Computed values

cubic lanthanum aluminium oxide (Pm-3m), with the lattice vectors of YAlO3 by DFT-r2SCAN → theoretical band gap 4.19 eV [expt.: unstrained LaAlO3 (perovskite, R-3c): band gap = 5.6 eV]
hafnium(IV) selenide (P42/nmc), P = 0.5 GPa by DFT-HSE06 → theoretical band gap 0.83 eV [expt.: HfSe2 (P-3m1) at ambient pressure: band gap = 1.1 eV]
Br2Ni2OS (Pmm2) by DFT (LDA) → theoretical band gap 0.00 eV
MoSe4Zr, atomically thin sheet by GFN1-xTB (tight binding) (remark: doubtful: so small a gap may close between the k-points) → theoretical band gap 0.06 eV
cadmium diarsenate (C2/m), with the lattice vectors of Mg2As2O7 by DFT-r2SCAN → theoretical band gap 2.55 eV
IrPd (P-3m1) by DFT-PBE → theoretical band gap 0.00 eV
zinc monoxide (P4/mmm) by DFT-HSE06 (remark: doubtful: the step to a band edge, which was taken from another method's bands, may not hold here) → theoretical band gap 1.19 eV [expt.: ZnO (phase not stated): band gap = 3.2 eV (near room temperature)]
cubic calcium zirconium trioxide (Pm-3m) by GW (G0W0 from PBE) → theoretical band gap 4.92 eV
Na2MoO4 (Fd-3m), +1% uniaxial strain along [001], other dimensions held by HSE06@PBE → theoretical band gap 6.32 eV [expt.: unstrained Na2MoO4 (Fd-3m): optical gap = 4.57 eV (absorption edge from [F(R)hv]^2 plot, UV-Vis diffuse reflectance)]
AlC4Hf6Si (P-6m2) by r2SCAN+rVV10 → theoretical band gap 0.00 eV
PtSe8Sn3 (C2/m) by rev-vdW-DF2 → theoretical band gap 0.36 eV
Mg4SSeTe2 (P-42m) by HSE06@PBE → theoretical band gap 2.54 eV
wurtzite carborundum, initialized in the wurtzite phase by DFT-PBEsol → theoretical band gap 2.20 eV [expt.: band gap = 3.2 eV (2H)]
MgO2Zn (Cm), ordered Cm structure with 54% unlike-atom pairs by DFT-HSE06 → theoretical band gap 3.53 eV [expt.: MgO2Zn (alloy, P63mc): band gap = 4.5 eV (film)]
Cl2Se3 (P21/c) by HSE06@PBE → theoretical band gap 2.36 eV
BiSbTe3 (Pmc21), ε_biax = -0.8% in the (001) plane by HSE06@PBE → theoretical band gap 0.61 eV
NiV2 (Fm-3m) by DFT-r2SCAN → theoretical band gap 0.00 eV
alpha-trigermanium tetranitride, uniaxial strain ∥ [0001]: +2% by HSE06@PBE → theoretical band gap 3.36 eV
germanium disulphide-II by DFT-HSE06 → theoretical band gap 3.25 eV [expt.: GeS2 (phase not stated): band gap = 3.4 eV]
chromium(III) nitride (I4/mmm), ε_biax = -1.5% in the (001) plane by DFT-r2SCAN → theoretical band gap 0.00 eV
Al4AsP3 (I-42m) by PBE0 → theoretical band gap 2.81 eV
AlGa2InSb4 (Pmm2), ε = +4.5% along [010], all other strain components zero by DFT-PBE → theoretical band gap 0.00 eV
CaCoO2 (P4/mmm) by PW91+U → theoretical band gap 0.00 eV
Mo2SeTe3 (P3m1), ordered P3m1 structure with 20% unlike-atom pairs by DFT (LDA) → theoretical band gap 0.55 eV